First-principles data

Crystal & Space group & Method & Remark & Result & expt. \\
\hline
Li$_3$TlTe$_3$ & Pm$\bar{3}$m & r2SCAN & - & arithmetic mean of the Voigt and Reuss shear moduli 11.23 GPa; Hill-averaged Young's modulus 29.77 GPa; elastic constant C$_{11}$ 55.72 GPa; elastic constant C$_{12}$ 14.83 GPa; elastic constant C$_{44}$ 7.34 GPa & - \\
titanium orthosilicate (TiSiO$_4$) & P2 & rigid-ion Morse (force field) & - & arithmetic mean of the Voigt and Reuss shear moduli 23.56 GPa; Hill-averaged Young's modulus 49.58 GPa & - \\
aluminum antimonide (AlSb) & - & PBE & - & arithmetic mean of the Voigt and Reuss shear moduli 29.16 GPa; Hill-averaged Young's modulus 73.24 GPa; elastic constant C$_{11}$ 77.42 GPa; elastic constant C$_{12}$ 36.27 GPa; elastic constant C$_{44}$ 36.84 GPa & shear modulus 31.9 GPa, Young's modulus 83 GPa (polycrystal, 298 K), C11 87.7 GPa (single crystal, 300 K), C12 44.3 GPa (300 K), C44 41.6 GPa (cubic ZnS structure) \\
ordered BaSe$_{0.25}$S$_{1.75}$ & P1 & MACE-MPA-0+D3(BJ) (machine-learned potential) & - & arithmetic mean of the Voigt and Reuss shear moduli 10.76 GPa; Hill-averaged Young's modulus 29.49 GPa; maximum phonon frequency at Γ (simulation cell) 448.4 cm^-1; ΔH$_{mix}$ relative to BaSe$_2$ (C2/c) and BaS$_2$ (C2/c) 10.34 meV atom⁻¹; polycrystalline Poisson's ratio ν (Hill average) 0.370; polycrystalline longitudinal elastic wave velocity v$_l$ 3.636 km/s & - \\
double perovskite barium magnesium tungstate & - & PBE & - & arithmetic mean of the Voigt and Reuss shear moduli 72.89 GPa; Hill-averaged Young's modulus 182.3 GPa; elastic constant C$_{11}$ 192.4 GPa; elastic constant C$_{12}$ 86.33 GPa; elastic constant C$_{44}$ 90.20 GPa & - \\
Cu$_3$Sn$_2$Bi & P$\bar{3}$m1 & PET-OMat-S (machine-learned potential) & - & arithmetic mean of the Voigt and Reuss shear moduli 25.08 GPa; Hill-averaged Young's modulus 66.87 GPa; elastic constant C$_{11}$ 99.34 GPa; elastic constant C$_{12}$ 60.13 GPa; elastic constant C$_{13}$ 48.90 GPa; elastic constant C$_{33}$ 89.75 GPa & - \\
ferroelectric LN & R3c & PET-OMat-S (machine-learned potential) & - & arithmetic mean of the Voigt and Reuss shear moduli 53.75 GPa; Hill-averaged Young's modulus 137.7 GPa; elastic constant C$_{11}$ 181.7 GPa; elastic constant C$_{12}$ 58.33 GPa; elastic constant C$_{13}$ 64.76 GPa; elastic constant C$_{33}$ 206.9 GPa & shear modulus 68 GPa, Young's modulus 170 GPa, C11 203 GPa (single crystal, constant field), C12 54.63 GPa (296 K, ultrasonic velocities), C13 75 GPa (trigonal, single crystal, 293 K, ultrasonic), C33 245 GPa (trigonal, single crystal, 298 K) \\
IrPtGeSi & Pm & PET-MAD-S 1.6 (machine-learned potential) & - & arithmetic mean of the Voigt and Reuss shear moduli 79.06 GPa; Hill-averaged Young's modulus 203.8 GPa; polycrystalline Poisson's ratio ν (Hill average) 0.289 & - \\
PtPd2NiSi3Ge & Pm & PET-OMat-S (machine-learned potential) & - & arithmetic mean of the Voigt and Reuss shear moduli 55.47 GPa; Hill-averaged Young's modulus 147.7 GPa; maximum phonon frequency at Γ (simulation cell) 400.4 cm^-1; ΔH$_{mix}$ relative to PtPd$_2$NiGe$_4$ (Pm) and PtPd$_2$NiSi$_4$ (Pm) -0.826 meV atom⁻¹ & - \\
CuAu-ordered Ga2AsP & P-4m2 & PBE+D3 & - & arithmetic mean of the Voigt and Reuss shear moduli 44.33 GPa; Hill-averaged Young's modulus 109.9 GPa; ΔH$_{mix}$ relative to GaAs (F$\bar{4}$3m) and GaP (F$\bar{4}$3m) 7.639 meV atom⁻¹; polycrystalline Poisson's ratio ν (Hill average) 0.240; polycrystalline longitudinal elastic wave velocity v$_l$ 5.311 km/s; polycrystalline transverse sound velocity 3.107 km/s & - \\
Pd$_3$PtSe$_4$S$_4$ & P$\bar{1}$ & MACE-MPA-0 (machine-learned potential) & doubtful: it relaxed to a cell whose proportions differ from the given one's by over 8% & arithmetic mean of the Voigt and Reuss shear moduli 18.40 GPa; Hill-averaged Young's modulus 45.37 GPa; maximum phonon frequency at Γ (simulation cell) 363.7 cm^-1; ΔH$_{mix}$ relative to PdSeS (P21/c) and PtSeS (P21/c) -3.023 meV atom⁻¹; polycrystalline Poisson's ratio ν (Hill average) 0.233; polycrystalline longitudinal elastic wave velocity v$_l$ 3.060 km/s & - \\
Zn3HgTe4 & P-43m & PBEsol & - & arithmetic mean of the Voigt and Reuss shear moduli 20.61 GPa; Hill-averaged Young's modulus 53.91 GPa; ΔH$_{mix}$ relative to HgTe (F$\bar{4}$3m) and ZnTe (F$\bar{4}$3m) 10.35 meV atom⁻¹; polycrystalline Poisson's ratio ν (Hill average) 0.308; polycrystalline longitudinal elastic wave velocity v$_l$ 3.410 km/s; polycrystalline transverse sound velocity 1.797 km/s & - \\
La$_2$CdSnO$_6$ & P2$_1$/c & MACE-MPA-0+D3(BJ) (machine-learned potential) & - & arithmetic mean of the Voigt and Reuss shear moduli 50.15 GPa; Hill-averaged Young's modulus 133.3 GPa & - \\
HgSnCO & R3m & SevenNet-0 (machine-learned potential) & - & arithmetic mean of the Voigt and Reuss shear moduli 39.85 GPa; Hill-averaged Young's modulus 106.6 GPa; elastic constant C$_{11}$ 177.6 GPa; elastic constant C$_{12}$ 86.32 GPa; elastic constant C$_{13}$ 69.00 GPa; elastic constant C$_{33}$ 179.2 GPa & - \\
ordered LiZnAs$_{0.5}$P$_{0.5}$ & P$\bar{4}$m2 & r2SCAN & - & arithmetic mean of the Voigt and Reuss shear moduli 51.76 GPa; Hill-averaged Young's modulus 122.8 GPa; ΔH$_{mix}$ relative to LiZnAs (F$\bar{4}$3m) and LiZnP (F$\bar{4}$3m) 4.572 meV atom⁻¹; polycrystalline Poisson's ratio ν (Hill average) 0.186; polycrystalline longitudinal elastic wave velocity v$_l$ 5.620 km/s; polycrystalline transverse sound velocity 3.489 km/s & - \\
Hf$_2$ZrTi$_3$N$_6$ & P2/m & MACE-MPA-0 (machine-learned potential) & - & arithmetic mean of the Voigt and Reuss shear moduli 133.8 GPa; Hill-averaged Young's modulus 343.0 GPa; polycrystalline Poisson's ratio ν (Hill average) 0.281 & - \\
Fe$_4$Pt$_5$Ni$_7$ & Cmm2 & PET-OMat-S (machine-learned potential) & - & arithmetic mean of the Voigt and Reuss shear moduli 91.55 GPa; Hill-averaged Young's modulus 224.5 GPa & - \\
LiAgTa2O6 & R32 & SevenNet-l3i5 (machine-learned potential) & - & arithmetic mean of the Voigt and Reuss shear moduli 70.75 GPa; Hill-averaged Young's modulus 182.4 GPa; maximum phonon frequency at Γ (simulation cell) 880.8 cm^-1; polycrystalline Poisson's ratio ν (Hill average) 0.289; polycrystalline longitudinal elastic wave velocity v$_l$ 5.435 km/s; polycrystalline transverse sound velocity 2.961 km/s & - \\
Co$_5$PdNi$_4$ & P3m1 & EAM (force field) & - & arithmetic mean of the Voigt and Reuss shear moduli 62.83 GPa; Hill-averaged Young's modulus 168.1 GPa; elastic constant C$_{11}$ 269.8 GPa; elastic constant C$_{12}$ 150.3 GPa; elastic constant C$_{13}$ 106.5 GPa; elastic constant C$_{33}$ 286.5 GPa & - \\
MgCd$_3$Zn$_2$O$_6$ & P3m1 & MACE-MPA-0 (machine-learned potential) & - & arithmetic mean of the Voigt and Reuss shear moduli 48.38 GPa; Hill-averaged Young's modulus 130.3 GPa; maximum phonon frequency at Γ (simulation cell) 493.4 cm^-1; polycrystalline Poisson's ratio ν (Hill average) 0.346; polycrystalline longitudinal elastic wave velocity v$_l$ 5.451 km/s; polycrystalline transverse sound velocity 2.642 km/s & - \\
ordered Ta$_{0.75}$Nb$_{0.25}$C & Pm$\bar{3}$m & PET-OMAD-S (machine-learned potential) & - & arithmetic mean of the Voigt and Reuss shear moduli 148.9 GPa; Hill-averaged Young's modulus 383.1 GPa; maximum phonon frequency at Γ (simulation cell) 624.5 cm^-1; ΔH$_{mix}$ relative to TaC (Fm$\bar{3}$m) and NbC (Fm$\bar{3}$m) -2.994 meV atom⁻¹ & - \\
ScCuTe2 & P3m1 & PBE & - & arithmetic mean of the Voigt and Reuss shear moduli 23.16 GPa; Hill-averaged Young's modulus 60.91 GPa; elastic constant C$_{11}$ 91.02 GPa; elastic constant C$_{12}$ 40.77 GPa; elastic constant C$_{13}$ 36.97 GPa & - \\
calcium zirconium sulfide (CaZrS$_3$) & R32 & PBE & - & arithmetic mean of the Voigt and Reuss shear moduli 24.93 GPa; Hill-averaged Young's modulus 66.46 GPa; elastic constant C$_{11}$ 96.06 GPa; elastic constant C$_{12}$ 55.01 GPa; elastic constant C$_{13}$ 48.69 GPa; elastic constant C$_{33}$ 99.57 GPa & - \\
SrPbNiWO6 & F-43m & PET-OMat-S (machine-learned potential) & - & arithmetic mean of the Voigt and Reuss shear moduli 63.85 GPa; Hill-averaged Young's modulus 166.0 GPa; maximum phonon frequency at Γ (simulation cell) 825.1 cm^-1; polycrystalline Poisson's ratio ν (Hill average) 0.300; polycrystalline longitudinal elastic wave velocity v$_l$ 5.247 km/s; polycrystalline transverse sound velocity 2.804 km/s & - \\
PtNi$_5$ & C2/m & SevenNet-l3i5 (machine-learned potential) & - & arithmetic mean of the Voigt and Reuss shear moduli 68.88 GPa; Hill-averaged Young's modulus 186.2 GPa; polycrystalline Poisson's ratio ν (Hill average) 0.352; polycrystalline longitudinal elastic wave velocity v$_l$ 5.139 km/s; polycrystalline transverse sound velocity 2.456 km/s; Debye temperature derived from elastic moduli 360.8 K & - \\
yttrium orthoaluminate (YAlO$_3$) & R32 & SevenNet-l3i5 (machine-learned potential) & - & arithmetic mean of the Voigt and Reuss shear moduli 70.84 GPa; Hill-averaged Young's modulus 185.6 GPa; elastic constant C$_{11}$ 291.0 GPa; elastic constant C$_{12}$ 142.2 GPa; elastic constant C$_{13}$ 104.6 GPa; elastic constant C$_{33}$ 211.9 GPa & - \\
HfCoNiSi$_2$ & P4/nmm & PET-OMat-S (machine-learned potential) & - & arithmetic mean of the Voigt and Reuss shear moduli 83.74 GPa; Hill-averaged Young's modulus 217.5 GPa; elastic constant C$_{11}$ 263.4 GPa; elastic constant C$_{12}$ 127.0 GPa; elastic constant C$_{13}$ 141.4 GPa; elastic constant C$_{33}$ 278.9 GPa & - \\
ordered AlP$_{0.2}$As$_{0.6}$Sb$_{0.2}$ & Imm2 & PBE & - & arithmetic mean of the Voigt and Reuss shear moduli 38.18 GPa; Hill-averaged Young's modulus 95.92 GPa; polycrystalline Poisson's ratio ν (Hill average) 0.256; empirical-model Hv 5.765 GPa; polycrystalline longitudinal elastic wave velocity v$_l$ 5.756 km/s & - \\
AuCuSn$_2$ & Imm2 & PET-OMat-S (machine-learned potential) & - & arithmetic mean of the Voigt and Reuss shear moduli 27.54 GPa; Hill-averaged Young's modulus 73.65 GPa & - \\
ordered Sn$_{0.5}$Ge$_{0.5}$SSe & Pm & PET-OMat-S+D3(BJ) (machine-learned potential) & - & arithmetic mean of the Voigt and Reuss shear moduli 18.01 GPa; Hill-averaged Young's modulus 46.71 GPa; polycrystalline Poisson's ratio ν (Hill average) 0.297 & - \\
ordered In$_{0.4}$Al$_{0.6}$As$_{0.8}$Sb$_{0.2}$ & Cm & PET-OMAD-S (machine-learned potential) & - & arithmetic mean of the Voigt and Reuss shear moduli 28.67 GPa; Hill-averaged Young's modulus 73.79 GPa; maximum phonon frequency at Γ (simulation cell) 342.6 cm^-1; polycrystalline Poisson's ratio ν (Hill average) 0.287; empirical-model Hv 4.330 GPa; polycrystalline longitudinal elastic wave velocity v$_l$ 4.534 km/s & - \\
HfTi$_2$N$_3$ & Immm & PET-MAD-S 1.6 (machine-learned potential) & - & arithmetic mean of the Voigt and Reuss shear moduli 141.3 GPa; Hill-averaged Young's modulus 353.7 GPa; maximum phonon frequency at Γ (simulation cell) 563.9 cm^-1; ΔH$_{mix}$ relative to HfN (Fm$\bar{3}$m) and TiN (Fm$\bar{3}$m) 9.882 meV atom⁻¹; polycrystalline Poisson's ratio ν (Hill average) 0.252; polycrystalline longitudinal elastic wave velocity v$_l$ 7.083 km/s & - \\